L12 PtNi$_3$ (111) surface (Pm$\bar{3}$m), 8.3 Å thick | PBEsol | WF: 5.35 eV
cubic LaB$_6$ (111) surface (Pm$\bar{3}$m), 7.2 Å thick | r2SCAN+rVV10 | WF: 4.48 eV [experiment: work function 2.8 eV (single crystal, (111) face, 300 K, field-emission retarding potential)]